Calculated properties

Within PBEsol, SnPb2P2Se6 [P3, trigonal] is found to have a volume per atom of 27 Å³/atom.

Within r2SCAN+D3(BJ), Sb2SeTe2 [P-1, triclinic] is found to have a volume per atom of 31 Å³/atom. In the lab, Sb2SeTe2 (R-3m) shows a volume of 30.32 Å³/atom (302 K, diffraction).

Within r2SCAN+D3(BJ), Ge3AsP2 [C2/m] is found to have a theoretical maximum bandgap in the neighbourhood of the Fermi energy of 0.976 eV and a theoretical energy gap between occupied and unoccupied states of 0.976 eV.

A neutral palladium-on-zinc antisite (Pd_Zn) (site 2 of 3) in La2Pd3Zn4Al [P-4m2, tetragonal] (calculated in a cell of 30 atoms) was studied in r2SCAN, where its density of states N(E) averaged over approximately EF ± 0.4 eV equals 0.506 states/eV per atom.

Within PBEsol, Sc3BiTe2 (0 0 1) [Immm, orthorhombic] (thickness t = 18.6 Å) is found to have a theoretical bandgap of 0.0 eV.

Zn2In2PNO2 [Pm, monoclinic] was studied in PBEsol, where its density of states N(E) averaged over approximately EF ± 0.4 eV equals 0.078 states/eV per atom and its enthalpy of mixing ΔH_mix from the Pmc21 end members ZnInNO and ZnInPO equals 62.15 meV per atom.

Within revTPSS, Nb4Ga2BC [P-31m, trigonal] is found to have a density of states N(E) averaged over approximately EF ± 0.4 eV of 0.368 states/eV per atom.

ordered Ba0.5Sr0.5AgAuSnSe4 [P2, monoclinic] was studied in HSE06, where its volumetric mass density equals 6.096 g cm⁻³, its nearest-neighbor distance averaged over all atoms equals 2.596 Å, its lattice parameter a equals 7.013 Å, its b lattice parameter equals 8.251 Å, its lattice constant c equals 8.038 Å and its angle β between the conventional lattice vectors a and c equals 93.69 deg.